At the TM level, the (111) surface of Co (space group Fm-3m) (14.0 Å film) shows a total magnetic moment per atom of 1.72 μB per atom. According to LDA, Ge2Si2C (space group No. 8) has a density of states N(E) averaged over approximately EF ± 0.2 eV of 0.053 states/eV per atom. At the PBEsol level, Ga4BAs4Sb (space group No. 160) shows a single-crystal elastic constant C44 of 37.31 GPa, a Poisson's ratio (Voigt–Reuss–Hill average) of 0.262, an empirical Vickers hardness estimate of 5.944 GPa, an aggregate compressional wave velocity VP of 4.763 km/s, a polycrystalline shear wave velocity of 2.703 km/s and a Debye temperature from elastic wave velocities of 319.7 K. At the r²SCAN level, hcp ruthenium shows a lattice parameter a of 2.707 angstrom and a c-axis lattice parameter of 4.272 angstrom. Measurements on it find a = 2.705, c = 4.281 Å (hcp (A3), 293 K). At the HSE06 level, the neutral Pt(i) defect in SrPt3P (space group No. 12) (30 atoms per supercell) shows a density of states N(E) averaged over approximately EF ± 0.4 eV of 0.223 states/eV per atom. According to r²SCAN, the neutral V(Pt) defect in Mo2RhPt (space group No. 25) (32 atoms per supercell) has a mean outward displacement of first-shell atoms from the defect site of -0.042 angstrom and a largest displacement magnitude among host-lattice atoms of 0.070 angstrom. At the mBEEF level, LiInSi2O6 clinopyroxene shows a computed Eg of 4.72 eV. According to HSE06, Au2SbTe (11-20) (space group No. 166) (8.1 Å slab) has a workfunction of 4.82 eV. According to PBEsol, the Cl(Te) defect (site 3 of 4) in ordered ZnSe0.5Te0.5 (space group No. 156) (1 in every 12 substituted) (remark: doubtful) has a ΔE_sub of 0.46 eV. According to PBEsol, the neutral Ti(Hf) defect in HfTiN (space group No. 12) (36 atoms per supercell) has a density of states N(E) averaged over approximately EF ± 0.4 eV of 0.655 states/eV per atom. According to PBEsol, the Hg(Al) defect (site 1 of 2) in ordered Ga0.25Al0.75As (space group No. 121) (1 in every 12 substituted) has a ΔE_sub of 1.71 eV. According to HSEsol, a (110) film of Au2Al (thickness ~8 Å, Mg replacing the outermost Al atoms) has a computed Eg of 0.00 eV. According to PBEsol, Pb3ZrTiSnO9 (space group Cm) has a ΔHf of -2.14 eV/atom. According to PBEsol, Au8Zn2Sn (1 0 0) (space group No. 12) (7.1 Å slab) has a density of states N(E) averaged over approximately EF ± 0.2 eV of 0.279 states/eV per atom. At the rev-vdW-DF2 level, WRu3Si2 (space group No. 123) shows a density of states N(E) averaged over approximately EF ± 0.4 eV of 0.436 states/eV per atom. According to r²SCAN, the In(Te) defect in rubidium hexachlorotellurate (Rb2TeCl6) (space group No. 87) (1 in every 4 substituted) (remark: doubtful: the moment doesn't fit the electron count, so bands are partly filled on this k-mesh) has a computed largest energy gap near the Fermi level of 2.849 eV and a computed energy separation between the highest filled and lowest empty states of 0.000 eV. In experiments on undoped Rb2TeCl6 (Fm-3m), the optical gap is 2.38 eV (300 K, diffuse reflectance).